First-principles data

According to r²SCAN, Zr3Ga3Al2 (Pmmm) has a compression modulus of 106 GPa.
According to HSE06, PbSi3 (Pmmn) (remark: doubtful) has a theoretical bandgap energy of 0.32 eV.
At the CAM-B3LYP level, famatinite-type In$_3$GaAs$_4$ (I$\bar{4}$2m) (+1.5% uniaxial deformation along [001]) shows a theoretical E$_g$^dir of 2.485 eV. In the lab, unstrained In0.75Ga0.25As (alloy, F-43m) shows a band gap of 0.57 eV (12 K, band-to-band photoluminescence peak).
According to r²SCAN, Au2SnBi (P-6m2) (P-6m2 order with 100% unlike pairs) has a N(E) within ~0.4 eV of E$_F$ of 0.394 states/eV per atom and a total energy with respect to the P3m1-ordered phase of 2.288 meV per atom.